Calculated properties

When HfNb2Mn [No. 71] is calculated with DFT (PBEsol), the calculated band gap is 0.00 eV.
In experiments on ZnTe (P63mc), the band gap is 2.3 eV (nanostructure, micro-photoluminescence of single nanowires at room temperature). We ran DD-RSH-CAM on hexagonal zinc telluride [No. 186] (+1.12% shear deformation between [0001] and [1-100]) and found that its calculated band gap is 2.47 eV.